Calculated properties

DFT-PBEsol predicts that YMnSi [P4/nmm] has a length of lattice vector a of 3.876 angstrom, a c of 7.082 angstrom, a volumetric mass density of 5.367 g/cc and an average nearest-neighbor distance ⟨dNN⟩ of 2.564 angstrom. As measured, it has a = 3.97, c = 7.15 Å (powder).

DFT-PBEsol predicts that Ge3N4 [I-43d] (on the lattice of Zr3N4) (remark: without LO-TO splitting) has a highest phonon wavenumber at q = 0 (without LO–TO splitting) of 875 cm^-1. As measured, unstrained Ge3N4 (Fd-3m) has a highest zone-centre phonon of 856 cm⁻¹ (powder, Raman spectroscopy).

MACE-MPA-0 (machine-learned potential) gives CdPbSi2O7 [C2] a formation energy per atom of -2.10 eV atom⁻¹.

MACE-MPA-0 (machine-learned potential) gives HfNiZn5 [P4/mmm] a B0 of 97 GPa.

rVV10 predicts that GeBi2Sb2Te7 [P3m1] has a formation energy per atom of -0.16 eV atom⁻¹.

GFN1-xTB (tight binding) gives W3MoS4Se4 [Pm] (+1.5% uniaxial strain along [010], other dimensions held) (remark: doubtful) an electron effective mass m* of 0.95 m0.

r2SCAN+D3(BJ) gives ZrSnS2Se2 [Cm] (+1.2% biaxial strain in the (100) plane) a computed band gap of 0.00 eV.

AM05 predicts that MgYAuPb [F-43m] (+1% biaxial strain in the (001) plane) has an average in-plane normal stress (+ tensile, − compressive) of 0.511 GPa.

revTPSS predicts that weberite-type Y3TaO7 [C222_1] (+3% biaxial strain in the (001) plane) has a computed band gap of 3.63 eV.

DFT (r2SCAN) predicts that K2Sn2Se5 [C2/c] has a computed band gap of 1.27 eV.

AM05 predicts that rock-salt TiC [Fm-3m] (at 5 GPa) has an average DOS within approximately ±0.2 eV of the Fermi level of 0.149 states/eV per atom, a free-carrier plasma energy averaged over all directions of 3.590 eV and a mean ρ0 × λ over crystal directions of 23.75 10⁻¹⁶ Ω m².

DFT-PBE predicts that NaBiSSe [I4_1md] has a hole eff. mass (directional harmonic avg.) of 0.146 m0.

DFT-PBE predicts that ordered W0.5Mo0.5O3 [Cmm2] (at 9 GPa) has a length of lattice vector a of 10.62 angstrom, a b of 10.65 angstrom, a c of 3.850 angstrom, a volumetric mass density of 5.732 g/cc, an average nearest-neighbor distance ⟨dNN⟩ of 1.779 angstrom and a shortest center-to-vertex distance in the Mo coordination polyhedron of 1.733 angstrom.

DFT-PBEsol predicts that ordered CsBaCl1.5Br1.5 [Pmm2] has a formation energy per atom of -2.23 eV atom⁻¹.

PBE+D3(BJ) predicts that VPt3Se8 [P-3m1] (+2% uniaxial strain along [1-100]) has an average DOS within approximately ±0.4 eV of the Fermi level of 0.387 states/eV per atom, a spin polarization around the Fermi energy of 42.74 %, a largest local magnetic moment (spin contribution) of 1.595 μB, an elastic strain energy of 2.502 meV/atom and a tension-positive uniaxial stress of 2.112 GPa.

hybrid DFT (HSE06) predicts that a sheet of HfSnSe4 (remark: doubtful: the gap is so narrow that the bands may be crossed or inverted) has a computed band gap of 0.12 eV.

DFT-PBEsol predicts that ordered Ga0.5In0.5N [P4/mmm] (on the lattice of ScInN2) has an average nearest-neighbor distance ⟨dNN⟩ of 2.277 angstrom and an average distance from the Ga site to its 6 nearest neighbors of 2.286 angstrom.

DFT (r2SCAN) predicts that B2 BePd (remark: doubtful) has an average DOS within approximately ±0.4 eV of the Fermi level of 0.322 states/eV per atom.

DFT-PBE predicts that ordered Nb0.5Ta0.5P [P-6m2] (-1% uniaxial strain along [1-100]) has a volume per atom of 15.9 A^3/atom.

DFT (r2SCAN) gives ordered Al0.5Ga0.5P [Ima2] (remark: doubtful: it includes the strain energy of another functional's geometry) an E − E(P-4m2 ordering) of -0.311 meV/atom.

rev-vdW-DF2 gives moschelite (HgI) a volume per atom of 35.6 A^3/atom. Experiment gives it a volume of 35.39 Å³/atom (diffraction).

DFT-PBEsol predicts that cinnabar HgTe (at 2 GPa) has a volume per atom of 28.3 A^3/atom. Measurements on HgTe (F-43m) at ambient pressure find a volume of 33.50 Å³/atom (diffraction).

rigid-ion Morse (force field) predicts that TiSiO4 [Cmmm] (-1.5% biaxial strain in the (001) plane) (remark: without LO-TO splitting) has a highest phonon wavenumber at q = 0 (without LO–TO splitting) of 981 cm^-1.

DFT (LDA) gives Bi2As4SeTe8 [Cm] (remark: doubtful) an electron effective mass m* of 0.07 m0.